* rock-salt InN (space group Fm-3m): PET-OMAD-S (machine-learned potential) volume 13 A^3/atom; vs expt.: InN (P63mc): volume 15.39 Å³/atom (diffraction)
* cubic HgSrKAs (space group F4̄3m), fixed KSrHgSb cell: DFT (PBEsol) calculated E_gap 0.8 eV
* orthorhombic V₂TiSiC₄ (space group Pmm2): r2SCAN meta-GGA crystallographic density Dx 4.076 g cm⁻³, nearest-neighbor distance averaged over all atoms 1.919 Å, cell parameter a 3.155 Å, b-axis lattice constant 6.503 Å, lattice parameter c 4.486 Å, average distance d_avg from Si to the 4 nearest atoms 1.892 Å
* YMoN3 (space group Pmc21): r2SCAN+SOC average electron effective mass 0.95 m0
* tetragonal BaLi₂P₂ (space group I4/mmm): DFT (PBEsol) E_f -0.9 eV/atom
* monoclinic SrSeF₆ (space group C2/m): DFT (PBEsol) (remark: doubtful) average electron effective mass 1.29 m0
* Lu2C3N6 (space group C2/m): PET-OMAD-S (machine-learned potential) (remark: without LO-TO splitting) top zone-centre optical mode 2062 cm-1; vs expt.: Lu2C3N6 (R-3c): highest zone-centre phonon 2080 cm⁻¹ (infrared)
* Mo2W7 (space group P-3m1): DFT (PBEsol) wavenumber of the lowest-lying optical phonon at the Brillouin zone centre (negative if imaginary) 110.9 cm-1, basal-plane ρe-ph at 300 K 6.116 μΩ cm, phonon-limited resistivity along the c axis at 300 K 5.893 μΩ cm, λ 0.300, electronic mean free path ℓ at 300 K 15.07 nm